Ti$_3$NbO$_8$ (space group P2/m, no. 10) by rVV10 -> volume 11.1 Å³ per atom
ThCoPb (space group P$\bar{6}$2m, no. 189) by AM05 -> calculated band gap 0.00 eV
MnNiP (space group P$\bar{6}$2m, no. 189), biaxial ε$_∥$ = +1.6%, (10$\bar{1}$0) plane by GGA-PBEsol -> volume 11.1 Å³ per atom
gallium antimonide (GaSb), at 4 GPa by GGA-PBE -> bulk modulus 64 GPa [experiment: GaSb (zincblende, F-43m) at ambient pressure: bulk modulus 56 GPa]
Pb3HfTi2O9 (space group Cmmm), at 6 GPa by GGA-PBEsol -> volume 12.3 Å³ per atom
aluminum arsenide (AlAs), at 3 GPa by GGA-PBEsol -> lattice constant a 5.613 Å, density 3.828 g/cm³, mean distance to the nearest neighbour 2.430 Å [experiment: AlAs (F-43m) at ambient pressure: density 3.73 g/cm³ (300 K); AlAs (zincblende, F-43m) at ambient pressure: a = 5.661 Å (298 K)]
anti-K2NiF4-type Ca$_4$P$_2$O, lattice fixed to that of Ca$_4$As$_2$O by PET-OMat-S (machine-learned potential) -> bulk modulus 51 GPa
tetragonal yttrium oxychloride (space group P4/nmm, no. 129), [001]–[100] shear strain: +1.12% by LDA -> lowest optical phonon at the zone centre (negative if imaginary) 108.7 cm⁻¹, mean electronic relative permittivity 4.503, long-wavelength refractive index (mean over directions) 2.122
Ca$_3$Mn$_2$O$_8$ (space group R$\bar{3}$m, no. 166) by SCAN -> largest spin moment on one atom 1.608 μB
Co$_3$Al$_4$ (space group C2/m, no. 12) by PBE+rVV10L (remark: doubtful: it includes the strain energy of another functional's geometry) -> energy of formation -0.21 eV per atom
low quartz (silicon dioxide), biaxial ε$_∥$ = -3%, (0001) plane by HSE06@PBE -> calculated smallest direct gap 8.098 eV [experiment: unstrained SiO2 (P42/mnm): optical gap 8.75 eV (single crystal, 290 K, optical absorption threshold)]
aluminium niobate (AlNbO$_4$) (space group P$\bar{4}$m2, no. 115), at 10 GPa by PET-OMAD-S (machine-learned potential) (remark: without LO-TO splitting) -> top optical phonon 760 cm⁻¹
CrMnTe$_2$ (space group Pnnm, no. 58), biaxial ε$_∥$ = +0.75%, (001) plane by LDA -> volume 19.1 Å³ per atom
SrCaPt3O8 (space group R3m), -0.8% uniaxial strain along [11-20] by PET-OMAD-S (machine-learned potential) -> energy relative to the unstrained cell 0.385 meV/atom, uniaxial stress, positive in tension -1.128 GPa
ordered CsSn$_{0.5}$Ge$_{0.5}$Br$_3$ (space group P4/m, no. 83), biaxial ε$_∥$ = +1.6%, (100) plane by LDA (remark: doubtful: the gap is so narrow that the bands may be inverted) -> mean electron mass 0.09 electron masses
BaSrTi2O6 (space group Pm), at 6 GPa by PET-OMAD-S (machine-learned potential) (remark: doubtful) -> volume 11.8 Å³ per atom
WCrO$_6$, two-dimensional (2D) nanosheet, lattice fixed to that of WMoO$_6$ by HSE (remark: doubtful) -> ionization potential 10.11 eV
MgSnO2 (space group P4/nmm) by PET-MAD-S 1.6 (machine-learned potential) -> energy relative to the Imma order -26.46 meV/atom
Pb$_3$Zr$_2$TiO$_9$ (space group Amm2, no. 38) by PBE+U -> calculated smallest direct gap 2.716 eV
PbSrSn$_2$O$_6$ (space group Fm$\bar{3}$m, no. 225) by PW91 -> calculated band gap 1.08 eV
ε-indium monoselenide by HSE06@PBE -> calculated band gap 0.94 eV [experiment: band gap 1.31 eV (4 K, near-band-edge photoluminescence peak)]
NbWO$_4$ (space group Cmmm, no. 65), biaxial ε$_∥$ = +1.6%, (001) plane by GGA-PBE (remark: doubtful) -> energy relative to the unstrained cell 9.114 meV/atom
PbGeSi$_4$N$_8$ (space group Pm, no. 6) by GGA-PBE -> mean electron mass 0.51 electron masses
wurtzite tin carbide (space group P6$_3$mc, no. 186) by rVV10 -> calculated smallest direct gap 0.586 eV
Mo$_3$InTe$_3$ (space group P6$_3$/m, no. 176), +1% equibiaxial strain in (11$\bar{2}$0), other strain components zero by GGA-PBEsol -> energy relative to the unstrained cell 2.098 meV/atom, mean in-plane stress, positive in tension 1.470 GPa
AlBN2 (space group R3m), +1% uniaxial strain along [0001] by LDA -> mean electron mass 0.42 electron masses
Ba$_2$ZrSnO$_6$ (space group P4/mmm, no. 123), under uniaxial strain of -2% in the [001] direction by GGA-PBE -> mean electron mass 0.33 electron masses
aluminium iodide (AlI$_3$), two-dimensional (2D) nanosheet, +3% equibiaxial in-plane strain by r²SCAN -> electron affinity 3.70 eV
Pb$_2$NbSnO$_6$ (space group Pmm2, no. 25) by GGA-PBE -> volume 16.4 Å³ per atom
ordered Mg$_{0.5}$Zn$_{0.5}$O (space group I4$_1$/amd, no. 141) by PBE+D3(BJ) -> calculated smallest direct gap 3.053 eV [experiment: Mg0.5Zn0.5O (alloy, P63mc): band gap 4.5 eV (film)]
ordered Ga$_{0.75}$Al$_{0.25}$As$_{0.75}$Sb$_{0.25}$ (space group Amm2, no. 38) by r²SCAN -> energy of formation -0.41 eV per atom
MgZn3Se4 (space group Cm) by SevenNet-l3i5+D3(BJ) (machine-learned potential) -> shear modulus (Hill average) 17.42 GPa, Young's modulus (Hill average) 47.59 GPa, Poisson's ratio (Hill average) 0.366, longitudinal speed of sound in a polycrystal 4.175 km/s, transverse speed of sound in a polycrystal 1.921 km/s, elastic Debye temperature 224.7 K